DFT results

Crystal & Space group & Case & Theory & Remark & Result & experimental value \\
\hline
ordered Cs0.5K2.5As & P3m1 & on the lattice of CsK5P2 & revPBE0 & - & calculated min. direct gap 1.572 eV & - \\
Cu2CoAl4 & P4/mmm & - & DFT-PBEsol & - & N(E) within ~0.2 eV of E_F 0.413 states/eV per atom; isotropic shear modulus μ (Hill approximation) 69.17 GPa; VRH Young's modulus 176.6 GPa; c11 244.0 GPa; c12 43.20 GPa; c13 101.2 GPa & - \\
PbTiH4 & R-3m & - & DFT-PBEsol & without LO-TO splitting & maximum zone-center phonon frequency (no LO-TO splitting) 1450 cm-1 & - \\
BaGd2Se3 & C2/m & - & HISS & - & maximum site-projected spin moment 7.167 μB & - \\
Ag3AsS4 & Pmn2_1 & - & MS-B86bl & - & effective mass of electrons 0.16 m₀ & - \\
HfTi4MoSi4 & P4/m & -1.2% uniaxial strain along [110] & DFT-PBEsol & - & atomic volume 15.0 Å^3/atom & - \\
ordered VReS0.5Te3.5 & P3m1 & - & rVV10 & - & ΔE_f -0.07 eV/atom & - \\
LaPd2Zn2 & I4/mmm & - & PBEsol+SOC & - & N(E) within ~0.2 eV of E_F 0.484 states/eV per atom & - \\
Cs3H2F & P-3m1 & - & DFT-PBEsol & - & harmonic mean of the directional hole effective masses 1.384 m₀; median optical transition energy 8.493 eV; relative energy vs. the Cmcm polymorph -0.62 meV per atom; isotropic shear modulus μ (Hill approximation) 8.67 GPa; VRH Young's modulus 21.60 GPa & - \\
TiFeAl & I4mm & - & SevenNet-l3i5 (machine-learned potential) & doubtful: it relaxed to a cell whose proportions differ from the given one's by over 8%; without LO-TO splitting & maximum zone-center phonon frequency (no LO-TO splitting) 411 cm-1 & - \\
Zr2MoSi2 & P4/mbm & +5.4% shear strain between [110] and [001] & DFT-r2SCAN & - & reflectivity at 589 nm 53.13 %; RI at 589 nm 3.708; extinction coefficient k at 589 nm 3.079; RI at 193 nm 2.321; extinction coefficient k at 193 nm 2.145 & - \\
trirutile Ta2VO6 & - & +3% biaxial strain in the (001) plane & MACE-MPA-0 (machine-learned potential) & not the ground state & atomic volume 12.5 Å^3/atom & unstrained Ta2VO6 (P42/mnm): volume 11.05 Å³/atom (diffraction) \\
Y3Ta2N5O2 & I4/mmm & on the lattice of La3Ta2N5O2 & DFT-PBEsol & - & harmonic mean of the directional hole effective masses 0.855 m₀ & - \\
Ta2Nb7 & C2/m & at 6 GPa & DFT-r2SCAN & doubtful: the k-mesh, or the interpolation on it, may be too coarse & lattice parameter a 13.58 Å; unit cell dimension b 4.616 Å; unit cell dimension c 5.381 Å & - \\
NaRuO3 & R-3c & - & DFT-PBEsol & not the ground state & N(E) within ~0.4 eV of E_F 0.708 states/eV per atom; spin polarization near the Fermi level 9.35 %; maximum site-projected spin moment 0.320 μB & - \\
Ti3InN & Pm-3m & +2.4% biaxial strain in the (111) plane & DFT-PBEsol & - & calculated energy band gap 0.00 eV & - \\
Fe7Co5PdNi & P4mm & - & DFT-PBEsol & - & N(E) within ~0.4 eV of E_F 0.937 states/eV per atom; spin polarization near the Fermi level -63.49 %; maximum site-projected spin moment 2.802 μB & - \\
CaB2O4 & I4/m & - & DFT-r2SCAN & - & atomic volume 9.8 Å^3/atom & CaB2O4 (Pccn): volume 10.35 Å³/atom (diffraction) \\
Co3Al2Si & P-3m1 & - & PET-OMat-S (machine-learned potential) & - & bulk elastic modulus 187 GPa & - \\
ordered Al0.75In0.25PS3Se & P1 & on the lattice of Al3GaP4S12Se4 & DFT-PBEsol & - & effective mass of electrons 0.70 m₀ & - \\
C6H6N2O2Te & P-1 & -1% biaxial strain in the (001) plane & r2SCAN+D3(BJ) & - & longest O–X distance (X = first-shell neighbor) 1.249 Å & - \\
Cl & Cmce & at 1.5 GPa & QSGW & - & calculated min. direct gap 6.867 eV & - \\
CuMnO2 & R-3m & - & SevenNet-0 (machine-learned potential) & - & min. optical phonon freq. at Γ (imag. as negative) -139.3 cm-1 & - \\
MnNiPt6 & I4/mmm & - & PBEsol+SOC & - & net magnetic moment μ 0.62 μB/atom & - \\